When monoclinic LaNdRhIrO<sub>6</sub> (P2<sub>1</sub>) is calculated with r2SCAN, the K<sub>0</sub> is 200 GPa.

We ran r2SCAN on rhombohedral Ti<sub>4</sub>Rh<sub>3</sub> (R-3) and found that its K<sub>0</sub> is 190 GPa.

We ran r2SCAN on monoclinic Sc<sub>7</sub>Hf<sub>2</sub>TaN<sub>10</sub> (P2/m) and found that its K<sub>0</sub> is 242 GPa.

When Gd2MgSiO6 (P21/c) is calculated with r2SCAN, the K<sub>0</sub> is 183 GPa.

We ran r2SCAN on tetragonal Ga<sub>4</sub>Bi<sub>3</sub>Sb (I-42m) and found that its K<sub>0</sub> is 45 GPa.

When cubic TaFeCoBe (F-43m) is calculated with r2SCAN, the K<sub>0</sub> is 236 GPa.

We ran r2SCAN on SiO2 (I-43m) and found that its K<sub>0</sub> is 20 GPa. As measured, SiO2 (amorphous) has a bulk modulus of 36.9 GPa.

When triclinic MgNb<sub>6</sub>O<sub>16</sub> (P-1) is calculated with PBEsol, the K<sub>0</sub> is 147 GPa.

When orthorhombic lithium nickel phosphate (Imma) is calculated with r2SCAN+U, the K<sub>0</sub> is 162 GPa. Experiment gives LiNiPO4 (Pnma) a bulk modulus of 94 GPa (powder, synchrotron XRD in a diamond anvil cell to 39.7 GPa).

When tetragonal Re<sub>8</sub>CuAl<sub>5</sub> (P4/nmm) is calculated with r2SCAN, the K<sub>0</sub> is 255 GPa.

We ran PBEsol on cubic La<sub>4</sub>Ir<sub>6</sub>O<sub>19</sub> (I23) and found that its K<sub>0</sub> is 102 GPa.

When monoclinic Ni<sub>2</sub>ScIn<sub>2</sub>SnO<sub>8</sub> (C2/m) is calculated with r2SCAN, the K<sub>0</sub> is 161 GPa.